optPBE-vdW run on AgZn4 [C2/m] finished: volume = 16.0 Å³/atom
r²SCAN+SOC run on NiCu2Zn3 [P4/mmm] finished: volume = 12.2 Å³/atom
HSEsol+SOC run on Ti2WNbRu4 [P4/mmm] finished: electronic density of states near the Fermi level (within about 0.2 eV) = 0.817 states/eV per atom
PBEsol run on MgZnGa [F-43m] finished: volume = 18.7 Å³/atom
r2SCAN run on NaBiW2O8 [I-4] finished: static dielectric constant ε0 = 31.3 [experiment: Na0.5Bi0.5WO4 (tetragonal scheelite, I41/a): static permittivity = 25.7 (ceramic, TE01delta dielectric resonator)]
SOGGA run on BaRh3Sn2 [P6/mmm] finished: formation energy per atom = -0.56 eV per atom
HSE06 run on Pb3SeTe2 [Immm] (remark: without LO-TO splitting) finished: highest-frequency Γ mode without LO–TO splitting = 115 1/cm
r2SCAN run on Mg2Sc6O [Fm-3m] finished: formation energy per atom = -0.72 eV per atom
PBEsol run on BaMg4La [F-43m] finished: electronic density of states near the Fermi level (within about 0.2 eV) = 0.962 states/eV per atom, Hill-averaged shear modulus GH = 15.82 GPa, Young's modulus (Voigt–Reuss–Hill average) = 40.34 GPa, elastic tensor component C11 = 50.14 GPa, elastic tensor component C12 = 19.72 GPa, elastic tensor component C44 = 16.25 GPa
MS2 run on SrMg2P2 [P-3m1] finished: formation energy per atom = -1.09 eV per atom
PET-OMat-S (machine-learned potential) run on Ga3BP4 [R3m] (remark: without LO-TO splitting) finished: highest-frequency Γ mode without LO–TO splitting = 709 1/cm
PBEsol+SOC run on Cr2MoFe [R-3m] finished: electronic density of states near the Fermi level (within about 0.4 eV) = 1.215 states/eV per atom, maximum local spin moment = 1.819 μB, largest single-atom μ_orb (magnitude) = 0.050 μB